formula  space group  system  experimental value  method  result
hexagonal Ga₃Cu₂La  P6/mmm, No. 191  -  -  LDA  minimum optical phonon frequency ω_min at the Γ point (imaginary modes negative) 77.91 cm⁻¹
hexagonal nickel monoaluminide (NiAl)  P6₃/mmc, No. 194  -  NiAl (Pm-3m): volume = 11.96 Å³/atom (diffraction)  HSE06  mean atomic volume 13.7 Å3/atom
orthorhombic Pb₄SSe₂Te  Cmmm, No. 65  -  -  PET-OMat-S (machine-learned potential)  bulk modulus 45 GPa
monoclinic SnGa  C2/m, No. 12  -  -  PBEsol  electronic density of states near the Fermi level (within about 0.2 eV) 0.465 states/eV per atom
rhombohedral Cu₂InSb  R-3m, No. 166  -  -  PET-OMat-S (machine-learned potential)  stiffness matrix element C11 92.20 GPa; stiffness matrix element C12 52.79 GPa; stiffness matrix element C13 47.22 GPa; stiffness matrix element C33 76.55 GPa; stiffness matrix element C44 5.92 GPa
cubic Fe₅Hf  F-43m, No. 216  +3.6% uniaxial strain along [110]  -  PBEsol  mean atomic volume 12.7 Å3/atom
rhombohedral Al₂GaScN₄  R3m, No. 160  +2.25% biaxial strain in the (0001) plane, other dimensions held  -  LAK  computed minimum direct band gap 3.273 eV
Hf5TiS6  P-62m  -1% biaxial strain in the (0001) plane  -  PBEsol  mean atomic volume 16.1 Å3/atom